GGA-PBE gives Al₂RhCo (P4/mmm) (lattice fixed to that of RuRhAl₂) a net spin moment of 0.0 μ_B/atom.

PET-OMat-S (machine-learned potential) predicts that IrRhCu6 (P-6m2) has an elastic modulus C44 of 43.58 GPa.

LDA predicts that Al₂Se₃ (R3̄c) has an orientationally averaged effective hole mass (harmonic average) of 0.492 m0.

GGA-PBEsol predicts that VTiO₄ (Cmmm) (-0.5% [001] uniaxial strain) has a computed band gap Eg of 0.0 eV.

PET-MAD-S 1.6 (machine-learned potential) predicts that In₄AsN₃ (P4̄3m) (+0.75% [111] uniaxial strain) (remark: without LO-TO splitting) has a highest phonon wavenumber at q = 0 (without LO–TO splitting) of 475 1/cm.

r²SCAN gives AlInGa2Sb4 (P-4m2) (-1.5% biaxial strain in the (100) plane, other dimensions held) a computed band gap Eg of 0.3 eV.

PBE+U predicts that ZnEuBr₄ (I4₁/a) has a maximum site-projected spin moment of 6.740 μB.

r²SCAN+D4 gives MgHgO2 (P3m1) (remark: without LO-TO splitting) a highest phonon wavenumber at q = 0 (without LO–TO splitting) of 601 1/cm.

PBE+U predicts that GaCr₃Cu₂O₈ (R3̄m) has a net spin moment of 0.5 μ_B/atom.

GGA-PBEsol predicts that Ge₃C₅ (P4̄3m) has an electron band mass of 0.34 m0.

PET-MAD-S 1.6+D3(BJ) (machine-learned potential) predicts that InSbSTe₂ (R3m) (remark: without LO-TO splitting) has a highest phonon wavenumber at q = 0 (without LO–TO splitting) of 211 1/cm.

GGA-PBEsol predicts that CoMnTe₂S₂ (Pm) (+3.6% equibiaxial strain in (001)) (remark: doubtful) has a computed band gap Eg of 0.0 eV.

r²SCAN predicts that AlIn₂As₃ (P3m1) has a mean atomic volume of 27 Å³/atom.

HSE06@PBE gives CaSeO4 (F-43m) a computed Eg^dir of 4.402 eV.

PET-OMat-S (machine-learned potential) gives AlInN₂ (P6̄m2) (lattice fixed to that of GaAlN₂) (remark: without LO-TO splitting) a highest phonon wavenumber at q = 0 (without LO–TO splitting) of 889 1/cm.

revPBE predicts that a two-dimensional crystal of GaSe (in-plane strain: +2%, biaxial) has a CBM depth below vacuum of 3.8 eV.

LDA gives Ca₂OCl₂ (Cmmm) (remark: without LO-TO splitting) a highest phonon wavenumber at q = 0 (without LO–TO splitting) of 491 1/cm.

r²SCAN gives Sn₂CaBaO₆ (P4/mmm) a mass per unit volume of 6.252 g/cm³, a nearest-neighbor distance averaged over all atoms of 2.194 Å, an a-axis length of 4.080 Å, a c lattice constant of 8.152 Å and a mean bond length between the Ca site and its 12 nearest neighbours of 2.843 Å.

GGA-PBEsol predicts that HfWTa2Si4 (Pm) has a mean bond length between the Ta site and its 7 nearest neighbours of 2.638 Å.

mBJ gives Al4Se3S (P3m1) (on the lattice of Ga4Se3S) a computed Eg^dir of 2.829 eV.

GGA-PBEsol gives MoTi₅N₆ (C2/m) (-2.4% [001] uniaxial strain) a mean atomic volume of 9 Å³/atom.

BLYP gives Ta₄CN₃ (Cmmm) (remark: doubtful: it includes the strain energy of another functional's geometry) a formation energy per atom of -0.7 eV per atom.

LDA predicts that In3GaAlP5 (R3m) has a computed Eg^dir of 0.824 eV.

GGA-PBE gives BiCdBaF (P4/nmm) (remark: doubtful: it includes the strain energy of another functional's geometry) a formation energy per atom of -1.8 eV per atom.

PET-MAD-S 1.6 (machine-learned potential) gives zinc-blende SiGe (-1.6% equibiaxial strain in (110)) (remark: without LO-TO splitting) a highest phonon wavenumber at q = 0 (without LO–TO splitting) of 427 1/cm. Experimentally, Si0.5Ge0.5 (diamond-type random alloy, Fd-3m) has a highest zone-centre phonon of 490 cm⁻¹ (film, 300 K, Raman scattering).

GGA-PBEsol predicts that MoHfN₂ (Pmm2) has a mean atomic volume of 11 Å³/atom.

PBE+D3(BJ) predicts that TiPbBr₆ (R3) has a mean atomic volume of 32 Å³/atom.

GGA-PBEsol predicts that cubic SrF2 (Fm-3m) (+0.8% biaxial strain in the (110) plane) (remark: doubtful) has an orientationally averaged effective hole mass (harmonic average) of 2.117 m0.

PBE+U predicts that NbVBi₃O₉ (P2₁) has a net spin moment of 0.1 μ_B/atom.

MACE-MPA-0 (machine-learned potential) predicts that Sc3LaB (Pm-3m) has a formation energy per atom of 0.0 eV per atom.

PET-OMAD-S (machine-learned potential) gives C40 CrSi₂ a mean atomic volume of 12 Å³/atom. When CrSi2 (P6422) is measured, the volume is 12.02 Å³/atom (diffraction).

GGA-PBEsol gives CsCl-type AuLu (+3% equibiaxial strain in (001)) (remark: doubtful) an E(ε) − E(0) of 10.08 meV/atom.